formula & space group & functional & result & observed \\
\hline
MgZnO$_2$ & R$\bar{3}$m & GW (G₀W₀@PBE) & theoretical energy band gap 4.19 eV & MgZnO2 (alloy, P63mc): band gap = 4.5 eV (film) \\
Gd$_2$PtB$_{10}$ & Pbam & PBE+U & largest single-site spin moment (m$_{max}$) 6.880 Bohr magnetons & - \\
IrAgCuAl9 & P4mm & GGA-PBEsol & enthalpy of formation -0.15 eV/atom & - \\
Ba$_2$ZrTiO$_6$ & I4/mmm & r²SCAN & density ρ 6.150 g/cm³; mean distance to the closest neighbouring atom 2.183 Å; unit cell dimension a 5.795 Å; unit-cell parameter c 8.195 Å; average nearest-neighbor distance at the 8-coordinate Ba site 2.898 Å & - \\